DFT results

YIn3N4 [R-3m]
functional: PBEsol
atomic volume: 13.0 A^3/atom

wurtzite AlSb [P63mc]
functional: PBEsol
atomic volume: 29.3 A^3/atom
observed: AlSb (F-43m): volume = 28.86 Å³/atom (diffraction)

GaRu₂P [P2₁]
functional: PET-OMat-S (machine-learned potential)
atomic volume: 13.9 A^3/atom

Zr2TiN3 [I4/mmm]
functional: PBE
atomic volume: 11.4 A^3/atom

TiMoS4 [Pm]
functional: PBE+D3(BJ)
atomic volume: 17.3 A^3/atom

GeSi₃O₈ [Cmmm]
functional: rigid-ion Morse (force field)
atomic volume: 8.6 A^3/atom

Al₃Ni₃Zr₂Hf [Amm2]
functional: PBEsol
atomic volume: 15.5 A^3/atom

GaIn₂ [Fmmm]
functional: PET-OMAD-S (machine-learned potential)
remark: doubtful
atomic volume: 23.1 A^3/atom

BiGaNi₂ [Pmn2₁]
functional: SevenNet-0 (machine-learned potential)
atomic volume: 16.2 A^3/atom

KNbS3 [R3m]
functional: MS2
atomic volume: 23.9 A^3/atom

ScP [P63/mmc]
functional: PET-MAD-S 1.6 (machine-learned potential)
atomic volume: 19.2 A^3/atom
observed: ScP (Fm-3m): volume = 18.74 Å³/atom (diffraction)

corundum-type In₂O₃ [R3̄c]
functional: PBE
atomic volume: 13.2 A^3/atom
observed: volume = 12.61 Å³/atom (diffraction)